ScGa$_{2}$Al$_{2}$N$_{5}$ (scandium gallium aluminum nitride) in R3m, #160, at 5 GPa by PET-OMAD-S (machine-learned potential) → volume 11.3 Å³ per atom
AlZn in P4/mmm by PBE → volume 16.4 Å³ per atom
Ge2Si in I-4m2, -1% biaxial strain in the (110) plane by PET-MAD-S 1.6 (machine-learned potential) → volume 21.6 Å³ per atom
CaH2GeO4 in I-42d, at 6 GPa by CHGNet 0.3.0 (machine-learned potential) → volume 9.9 Å³ per atom
NaCl-type ScP, at 12 GPa by PBEsol → volume 16.4 Å³ per atom; vs measured: ScP (Fm-3m) at ambient pressure: volume = 18.74 Å³/atom (diffraction)
SnSi$_{6}$Ge$_{7}$ in R3m, #160, -1% uniaxial strain along [0001] by GFN1-xTB (tight binding) → volume 23.6 Å³ per atom
GeSb$_{2}$S$_{4}$ in R3m, #160 by LDA → volume 21.7 Å³ per atom
Pb$_{2}$HgSe$_{3}$ (lead mercury selenide) in P-3m1, #164, at 6 GPa by MACE-MPA-0 (machine-learned potential) → volume 25.4 Å³ per atom
HfZrO$_{4}$ (hafnium zirconium oxide) in P-4m2, #115, +0.8% uniaxial strain along [110] by LDA → volume 10.7 Å³ per atom
As$_{4}$N$_{3}$F$_{3}$ in C2/m, #12 by PBEsol → volume 12.9 Å³ per atom
Nb2CN in R-3m, +2% biaxial strain in the (10-10) plane by AM05 → volume 11.1 Å³ per atom
BaHfO$_{2}$F$_{2}$ in R3m, #160 by PBE → volume 15.0 Å³ per atom
WMo in Imma by PBE → volume 16.0 Å³ per atom
Hf$_{2}$Zr$_{2}$NbO$_{10}$ (hafnium zirconium niobium oxide) in R-3m, #166 by MACE-MPA-0 (machine-learned potential) → volume 11.1 Å³ per atom
S in Pm-3m, #221 by CHGNet 0.3.0 (machine-learned potential) → volume 16.8 Å³ per atom; vs measured: S (Fddd): volume = 25.32 Å³/atom (diffraction)
Li$_{2}$RhAl intermetallic in F-43m, #216 by r2SCAN → volume 13.2 Å³ per atom; vs measured: volume = 13.57 Å³/atom (diffraction)
RuNbO$_{4}$ (ruthenium niobium oxide) in Cmmm, #65, +1.6% uniaxial strain along [100] by PBE → volume 11.6 Å³ per atom
Ga$_{2}$SeS in P3m1, #156, -3% biaxial strain in the (0001) plane by PBE+D3(BJ) → volume 22.2 Å³ per atom
BaCdFeH6 in F-43m by PBE → volume 11.2 Å³ per atom
orthorhombic BaBr$_{2}$ in Pnma, #62 by PBE → volume 35.5 Å³ per atom; vs measured: volume = 33.90 Å³/atom (diffraction)
BaTi$_{2}$SnO$_{6}$ (barium titanium tin oxide) in Fm-3m, #225 by PBE+U → volume 12.9 Å³ per atom
CaCd2P2 in P-3m1, -1.6% uniaxial strain along [11-20] by MACE-MPA-0 (machine-learned potential) → volume 22.8 Å³ per atom; vs measured: unstrained CaCd2P2 (P-3m1): volume = 22.28 Å³/atom (diffraction)
ordered In0.25Ga0.25Al0.5Sb in P-4m2 by AM05 → volume 30.9 Å³ per atom
CaFe$_{2}$P$_{2}$ (calcium iron phosphide) in I4/mmm, #139 by r2SCAN → volume 14.4 Å³ per atom; vs measured: volume = 14.84 Å³/atom (diffraction)
KLiAu$_{2}$S$_{2}$ (potassium lithium gold sulfide) in Amm2, #38, -0.8% biaxial strain in the (001) plane by PET-MAD-S 1.6+D3(BJ) (machine-learned potential) → volume 23.4 Å³ per atom
Cu$_{2}$GeSe$_{3}$ in Cc, #9 by PBEsol → volume 21.3 Å³ per atom; vs measured: volume = 21.48 Å³/atom (293 K, diffraction)
SnSi2CGe2 in P3m1 by PBE (remark: doubtful: the cell's symmetry or starting geometry may have kept it from a lower structure) → volume 20.3 Å³ per atom
In7GaAsSb7 in R3m, -2.4% uniaxial strain along [0001] by PBE → volume 34.5 Å³ per atom
NbCd$_{3}$ intermetallic in Pm-3m, #221 by PET-OMat-S (machine-learned potential) → volume 20.1 Å³ per atom; vs measured: volume = 18.72 Å³/atom (diffraction)
TaNb$_{2}$N$_{3}$ (tantalum niobium nitride) in Cm, #8, +1.5% biaxial strain in the (001) plane by PET-OMAD-S (machine-learned potential) → volume 10.9 Å³ per atom
ScIn2N3 in Cmc21, -0.5% uniaxial strain along [001] by MACE-MPA-0 (machine-learned potential) → volume 15.6 Å³ per atom
LaYNb2O8 in P2, -0.75% biaxial strain in the (100) plane by PET-OMat-S (machine-learned potential) → volume 13.3 Å³ per atom